Calculations on NiCo4 (Immm) with r2SCAN meta-GGA yield a ΔEf of -0.01 eV per atom. Calculations on ordered InSb0.25As0.75 (Pm-3m) with HSE06 hybrid DFT (remark: doubtful: it includes the strain energy of another functional's geometry) yield a ΔEf of -0.03 eV per atom. With r2SCAN meta-GGA, we obtain for AlGa5P2As4 (R3) a ΔEf of -0.49 eV per atom. With MS-B86bl, we obtain for MgZrSc2 (Pmmm) a ΔEf of 0.04 eV per atom. Experimentally, CuY (Pm-3m) has a formation enthalpy of -39 kJ/mol. Calculations on CuY (P63/mmc) with HSE06 hybrid DFT yield a ΔEf of -0.08 eV per atom. Calculations on Sb6S3Se2Te4 (Cm) with rVV10 yield a ΔEf of -0.21 eV per atom. Calculations on Ga5In2P7 (R3m) with DFT (PBEsol) yield a ΔEf of -0.32 eV per atom. With PET-MAD-S 1.6 (machine-learned potential), we obtain for MgK2ZnH2F4 (I4/mmm) a ΔEf of -2.27 eV per atom. Calculations on MgZrCd (P4/nmm) with DFT-LDA yield a ΔEf of -0.14 eV per atom. With DFT (PBEsol), we obtain for ZnCs2Cl4F (P4/mmm) a ΔEf of -1.58 eV per atom. Calculations on InBiO3 (Pnma) with DFT-LDA yield a ΔEf of -1.51 eV per atom. Calculations on AlHf2Zr3C2 (P3m1) with SevenNet-0 (machine-learned potential) yield a ΔEf of -0.59 eV per atom.